DFT results

Q: What does HSE06 hybrid DFT give for Ba<sub>2</sub>Sr<sub>2</sub>Cu in P4/mmm, no. 123?
A: The calculated E<sub>gap</sub> is 0.00 eV.

Q: What does r2SCAN+D3(BJ) give for Hf<sub>2</sub>ZrTe<sub>3</sub>S<sub>2</sub>Se in Cm, no. 8?
A: The calculated E<sub>gap</sub> is 0.00 eV.

Q: What does HSE12s+SOC give for LiCu<sub>2</sub>Si in Fm-3m, no. 225?
A: The calculated E<sub>gap</sub> is 0.00 eV.

Task: estimate the DSH result for CaAgSI in R-3m, no. 166.
Answer: calculated E<sub>gap</sub> 3.47 eV

As measured, BaNbNO2 (alloy, Pm-3m) has a band gap of 1.8 eV (optical absorption edge).
Task: estimate the DD-r2SCANH result for BaNbNO<sub>2</sub> in P4mm, no. 99.
Answer: calculated E<sub>gap</sub> 3.05 eV

Task: estimate the DFT-LDA result for MgTi<sub>2</sub>Au<sub>3</sub> in P4/mmm, no. 123.
Answer: calculated E<sub>gap</sub> 0.00 eV

Q: What does HSE12+SOC give for HfTi<sub>2</sub>C<sub>2</sub>N in P3m1, no. 156?
A: The calculated E<sub>gap</sub> is 0.00 eV.

Measurements on AgGaSe2 (I-42d) find a band gap of 1.83 eV (chalcopyrite, 300 K).
Task: estimate the DFT-LDA result for chalcopyrite silver gallium selenide.
Answer: calculated E<sub>gap</sub> 0.15 eV

Q: What does HSE06 hybrid DFT give for NbWAl in Cmcm, no. 63?
A: The calculated E<sub>gap</sub> is 0.00 eV.

Measurements on unstrained AgGaTe2 (I-42d) find a band gap of 1.32 eV.
Task: estimate the DD-r2SCANH result for chalcopyrite silver gallium telluride (+3% biaxial strain in the (110) plane).
Answer: calculated E<sub>gap</sub> 1.10 eV

Q: What does HSE06 hybrid DFT give for CdLa<sub>3</sub>O in Pm-3m, no. 221 (+2% uniaxial strain along [110])?
A: The calculated E<sub>gap</sub> is 0.00 eV.

Task: estimate the evGW0@r2SCAN result for Te<sub>2</sub>As<sub>2</sub>S in R-3m, no. 166 (at 2 GPa).
Answer: calculated E<sub>gap</sub> 0.68 eV